Q: What does optB88-vdW give for MgCr2O4 (Cmcm)?
A: The elastic tensor component C33 is 366 GPa, the elastic tensor component C44 is 121 GPa and the elastic tensor component C66 is 117 GPa.

Task: estimate the vdW-DF3-opt2 result for chalcopyrite ZnGeP2 (I-42d).
Answer: elastic tensor component C33 122 GPa, elastic tensor component C44 63.9 GPa and elastic tensor component C66 63.3 GPa

As measured, GaP (F-43m) has a static permittivity of 11.1 (zincblende, 298 K).
Q: What does PBE give for zinc-blende gallium(III) phosphide?
A: The static k value is 12.9.

Task: estimate the PBE0 result for inverse spinel cobalt ferrite (Imma).
Answer: calculated band gap E_g 2.83 eV

Q: What does r2SCAN give for monoclinic lanthanum dititanate?
A: The E_form is -3.62 eV/atom.

In the lab, Ir2S3 (Pbcn) shows a cohesive energy of 5.06 eV per atom.
Task: estimate the RPA result for Ir2S3 (Pbcn) (on the r2SCAN structure).
Answer: crystal cohesive energy 4.98 eV/atom

Q: What does MS2 give for alpha-strontium?
A: The net magnetization is 0.00 μB/atom.

Experimentally, URu2Si2 (I4/mmm) has an ordered moment of 0.03 μB (CeCu2Si2 type, for U).
Q: What does r2SCAN+D4 give for tetragonal URu2Si2 (I4/mmm)?
A: The spin moment of uranium is 2.24 μB.

Task: estimate the revTPSS result for Ti2GaN (P63/mmc).
Answer: elastic tensor component C33 301 GPa, elastic tensor component C44 133 GPa and elastic tensor component C66 120 GPa

Task: estimate the LAK result for cubic Laves phase PrPt2.
Answer: E_form -1.06 eV/atom

Experiment gives PbCO3 (Pnma) a formation enthalpy of -700 kJ/mol, or -1.451 eV/atom (cerussite, 298 K).
Q: What does optB86b-vdW give for cerussite (PbCO3) (Pnma)?
A: The E_form is -1.50 eV/atom.

In experiments on LaC2 (I4/mmm), the formation enthalpy is -17 kcal/mol (298 K).
Task: estimate the MS2 result for α-lanthanum dicarbide.
Answer: E_form -0.20 eV/atom

Experimentally, PdS (P42/m) has a cohesive energy of 3.8 eV per atom.
Task: estimate the r2SCAN result for tetragonal palladium(II) sulfide.
Answer: crystal cohesive energy 3.98 eV/atom

Task: estimate the r2SCAN-L result for millerite (NiS) (R3m).
Answer: net magnetization 0.00 μB/atom

Experimentally, SiP (Cmc21) has a band gap of 1.71 eV.
Task: estimate the BLYP result for o-silicon phosphide (remark: it relaxed far from the starting structure).
Answer: calculated band gap E_g 1.86 eV

Task: estimate the r2SCAN+D3 result for chalcopyrite CdSiAs2 (I-42d).
Answer: static k value 13.6